DFT results

| Formula | Space group | System | Method | Remark | Result | experimental value |
|---|---|---|---|---|---|---|
| InB3N4 | Cm | - | PET-OMat-S (machine-learned potential) | - | lowest ω_opt(Γ) (< 0 if imaginary) 162.3 cm⁻¹ | - |
| Pd₃Cu₅Co | Imm2 | at 5 GPa | PBEsol | - | magnetization M 0.2 Bohr magnetons per atom | - |
| cubic trisilver phosphate | - | - | PBEsol | - | atomic volume 13 Å3/atom | volume 13.68 Å³/atom (diffraction) |
| GaAlO₃ | C2/c | on the lattice of ScGaO3 | r2SCANh | - | theoretical smallest valence-to-conduction band gap at the same k-point 3.404 eV | GaAlO3 (alloy, R-3c): band gap 6.45 eV (film, XPS energy-loss onset) |
| Pt₄TaS₇Se₃ | P3m1 | +2.25% shear strain between [1-100] and [0001] | LDA | - | mean density of states in a window of roughly ±0.4 eV centred on EF 0.220 states/eV per atom | - |
| HgZn₅Se₃Te₃ | P3m1 | at 1 GPa | r2SCAN | - | median energy of optical excitations 4.950 eV | - |
| ordered Mg₀.₄Cd₀.₄Hg₀.₂Te | Cm | +1% biaxial strain in the (001) plane | HSE06 | - | theoretical band gap 1.7 eV | - |
| bcc Ar | Im-3m | - | HSE06+D3 | doubtful | orientationally averaged effective hole mass (harmonic average) 3.733 m0 | - |
| yttrium hypocarbide electride | R3̄m | +0.75% biaxial strain in the (10-10) plane | PBEsol | - | mean density of states in a window of roughly ±0.2 eV centred on EF 0.930 states/eV per atom; mean carrier speed at the Fermi energy 2.307 10⁵ m/s; E_strained − E_unstrained 0.915 meV atom⁻¹; ⟨σ∥⟩ (tension positive) 0.906 GPa | - |
| C₁₀H₈N₂S₂ | P2₁/c | at 2 GPa | HISS | - | effective mass of electrons 1.12 m0 | - |
| Sn₃TiS₄Te₄ | C2 | -1.5% biaxial strain in the (100) plane | PET-MAD-S 1.6 (machine-learned potential) | - | E_strained − E_unstrained 1.725 meV atom⁻¹; ⟨σ∥⟩ (tension positive) -0.672 GPa | - |
| Al₄NiCo₅Ta₂ | I4/mmm | - | r2SCAN | - | stiffness matrix element C33 339.3 GPa; stiffness matrix element C44 141.3 GPa; Poisson's ratio from the Hill-averaged bulk and shear moduli 0.266; longitudinal wave speed cL in a polycrystal 6.240 km/s; transverse acoustic velocity vT in polycrystalline form 3.522 km/s; ΘD (elastic) 507.0 K | - |
| C₃H₅NTe₂ | P1̄ | - | HSE06+D3 | - | longest C–X distance (X = first-shell neighbor) 1.307 Å | - |
| UPbBa₂O₆ | Fm3̄m | - | r2SCAN | - | orientationally averaged effective hole mass (harmonic average) 1.895 m0 | - |
| NbZrHf₂S₈ | P3m1 | +0.8% uniaxial strain along [1-100] | r2SCAN+D3(BJ) | - | cell parameter a 3.594 Å; c-axis length 23.37 Å; crystallographic density Dx 5.092 g/cc; avg. NN distance rNN 2.526 Å; shortest bond length from Zr to its first coordination sphere 2.543 Å; longest Zr–X distance (X = first-shell neighbor) 2.549 Å | - |
| SnIrCoMg | F4̄3m | -1.5% biaxial strain in the (110) plane | PBEsol | - | crystallographic density Dx 11.26 g/cc; avg. NN distance rNN 2.634 Å; shortest bond length from Ir to its first coordination sphere 2.640 Å; longest Ir–X distance (X = first-shell neighbor) 2.686 Å; lattice strain perpendicular to the (110) planes 1.263 % | - |
| AuSbSe | C2/m | at 6 GPa | r2SCAN | - | atomic volume 23 Å3/atom | - |
| B₄PBiSb₂ | Pmm2 | - | TPSS | - | theoretical band gap 0.0 eV | - |
| Cu2CdSiS4 | Pmn21 | at 5 GPa | PBEsol | - | theoretical band gap 1.3 eV | Cu2CdSiS4 (Pmn21) at ambient pressure: optical gap 2.52 eV (at an unstated temperature, by diffuse reflectance spectroscopy) |
| MoNb2C | Cmcm | - | PBEsol | - | heat of formation -0.1 eV/atom | - |
| NbMoTe4 | Amm2 | +0.8% uniaxial strain along [100] | HSE06 | - | theoretical band gap 0.0 eV | - |
| Mo₃NbSe₇Te | P3m1 | -1% biaxial strain in the (0001) plane | HSE06+D3(BJ) | - | mean density of states in a window of roughly ±0.4 eV centred on EF 0.219 states/eV per atom | - |
| Be₄Hg₃S₃Te₄ | R3m | - | PBEsol | - | heat of formation -0.3 eV/atom | - |
| SrCaAl2O5 | Cm | - | MGGAC | - | theoretical band gap 4.2 eV | - |
| Li₂HCl | R3̄m | +3% biaxial strain in the (0001) plane | WC | without LO-TO splitting | highest-frequency Γ mode without LO–TO splitting 727 cm⁻¹ | - |
| ordered TiGe₀.₄Si₀.₆ | P2/m | at 4.5 GPa | r2SCAN | - | cell parameter a 6.689 Å; unit cell dimension b 2.753 Å; c-axis length 8.093 Å; crystallographic density Dx 5.397 g/cc; avg. NN distance rNN 2.684 Å | - |
| ordered Hg₀.₆Zn₀.₄Se | Cm | +1% uniaxial strain along [100] | HSE06 | - | theoretical band gap 0.6 eV | - |
| In₂NiAg₃Au₂ | Amm2 | on the lattice of Au2Cu3NiIn2 | LDA | - | theoretical band gap 0.0 eV | - |
| NbTiSi₄ | C2/m | -1.5% biaxial strain in the (001) plane | PBEsol | - | mean density of states in a window of roughly ±0.4 eV centred on EF 0.413 states/eV per atom; E_strained − E_unstrained 5.526 meV atom⁻¹; ⟨σ∥⟩ (tension positive) -3.948 GPa | - |
| Li2MgSiS4 | I-4 | -2% biaxial strain in the (001) plane | B1WC | - | theoretical smallest valence-to-conduction band gap at the same k-point 4.704 eV | - |
| Sb₂S₇ | P1̄ | -2% biaxial strain in the (001) plane | HSE06+D3(BJ) | - | theoretical band gap 1.9 eV | - |
| ordered PbS₀.₄Se₀.₄Te₀.₂ | R3m | - | PET-OMat-S (machine-learned potential) | - | modulus of rigidity (Hill average) 23.03 GPa; Young's modulus E in the Hill approximation 59.06 GPa; stiffness matrix element C11 74.39 GPa; stiffness matrix element C12 26.08 GPa; stiffness matrix element C13 35.81 GPa; stiffness matrix element C33 62.36 GPa | - |